First-principles data

Within DFT-PBEsol, fct PtFe (remark: not the ground state) is found to have a cell parameter a of 2.702 Å, a lattice constant c of 3.650 Å, a density of 15.63 g cm⁻³, a mean nearest-neighbour (NN) spacing of 2.642 Å, a shortest Fe nearest-neighbour distance of 2.642 Å and a largest Fe–ligand distance in the first coordination shell of 2.702 Å. Measurements on it find a = 2.719, c = 3.722 Å (ordered FePt, small tetragonal cell). Measurements on PtFe (tetraferroplatinum, P4/mmm) find a density of 15.07 g/cm³.
Si2CGe (Cm) (+0.75% biaxial strain in the (001) plane) was studied in DFT-r2SCAN, where its cell parameter a equals 13.06 Å, its cell parameter along the b axis equals 3.479 Å, its lattice constant c equals 8.419 Å, its density equals 3.819 g cm⁻³, its mean nearest-neighbour (NN) spacing equals 2.067 Å and its shortest Si nearest-neighbour distance equals 1.873 Å.
Within DFT-HSE06, RbKCu$_{2}$C$_{4}$ (#115) is found to have a cell parameter a of 4.931 Å, a density of 2.506 g cm⁻³, a mean nearest-neighbour (NN) spacing of 1.898 Å, a shortest Rb nearest-neighbour distance of 3.340 Å and a largest Rb–ligand distance in the first coordination shell of 3.340 Å.
Ni$_{2}$Ge (#189) was studied in DFT-r2SCAN, where its cell parameter a equals 6.480 Å, its lattice constant c equals 2.893 Å, its density equals 8.998 g cm⁻³, its mean nearest-neighbour (NN) spacing equals 2.367 Å, its shortest Ge nearest-neighbour distance equals 2.325 Å and its largest Ge–ligand distance in the first coordination shell equals 2.497 Å.
Zn2MoO4 (C2/c) was studied in DFT-r2SCAN, where its cell parameter a equals 7.861 Å, its cell parameter along the b axis equals 10.92 Å, its lattice constant c equals 4.789 Å, its density equals 5.192 g cm⁻³, its mean nearest-neighbour (NN) spacing equals 1.863 Å and its lattice parameter β (conventional cell) equals 115.3 degrees.
ZrSn2PtSe8 (P2/m) was studied in HSE06+D3, where its cell parameter a equals 6.314 Å, its cell parameter along the b axis equals 7.459 Å, its lattice constant c equals 6.566 Å, its density equals 6.205 g cm⁻³, its mean nearest-neighbour (NN) spacing equals 2.586 Å and its lattice parameter β (conventional cell) equals 90.69 degrees.
α-AgGaO$_{2}$ (uniaxial strain ∥ [0001]: -0.8%) was studied in DFT-HSE06, where its cell parameter a equals 3.008 Å, its lattice constant c equals 18.42 Å, its density equals 7.234 g cm⁻³, its mean nearest-neighbour (NN) spacing equals 2.019 Å, its shortest Ag nearest-neighbour distance equals 2.081 Å and its largest Ag–ligand distance in the first coordination shell equals 2.081 Å. Experiment gives unstrained AgGaO2 (3-layer polytype, R-3m) a = 2.989, c = 18.523 Å (powder XRD).
Within DFT-PBEsol, Sr$_{2}$Mn$_{2}$OSe$_{2}$F$_{2}$ (#139) (FM state) is found to have a cell parameter a of 4.054 Å, a lattice constant c of 18.64 Å, a density of 5.388 g cm⁻³ and a mean nearest-neighbour (NN) spacing of 2.375 Å.
BaMnAlIn$_{2}$ (#123) was studied in DFT-PBEsol, where its cell parameter a equals 5.032 Å, its lattice constant c equals 4.772 Å, its density equals 6.169 g cm⁻³ and its mean nearest-neighbour (NN) spacing equals 2.654 Å.
β-Li$_{3}$PO$_{4}$ (uniaxial strain ∥ [100]: -1%) was studied in DFT-PBEsol, where its cell parameter a equals 6.036 Å, its cell parameter along the b axis equals 5.247 Å, its lattice constant c equals 4.853 Å, its density equals 2.502 g cm⁻³, its mean nearest-neighbour (NN) spacing equals 1.692 Å and its shortest P nearest-neighbour distance equals 1.551 Å. Experiment gives Li3PO4 (Pmn21) a = 6.13, c = 4.87 Å (powder X-ray diffraction, on the paper's own axes). Experiment gives unstrained Li3PO4 (lithiophosphate, Pmn21) a density of 2.46 g/cm³ (measured specific gravity).
Within DFT-HSE06, Li$_{9}$NS$_{3}$ (#221) is found to have a cell parameter a of 5.462 Å, a density of 1.759 g cm⁻³ and a mean nearest-neighbour (NN) spacing of 2.198 Å. Measurements on Li9NS3 (Pm-3m) find a = 5.525 Å (powder X-ray diffraction).
BaMgAgGa (#160) was studied in DFT-r2SCAN, where its cell parameter a equals 4.731 Å, its lattice constant c equals 17.58 Å, its density equals 4.959 g cm⁻³, its mean nearest-neighbour (NN) spacing equals 2.905 Å, its shortest Ag nearest-neighbour distance equals 2.759 Å and its largest Ag–ligand distance in the first coordination shell equals 2.892 Å.